DFT results

GW (G₀W₀@PBE) run on lanthanum gallium oxide (LaGaO3) (Pm-3m, No. 221), at 2 GPa finished: theoretical bandgap energy = 4.6 eV [measured: LaGaO3 (Pnma) at ambient pressure: band gap = 4.4 eV]
WC run on ordered PbSe0.25S0.25Te0.5 (P4/mmm, No. 123) finished: theoretical bandgap energy = 0.0 eV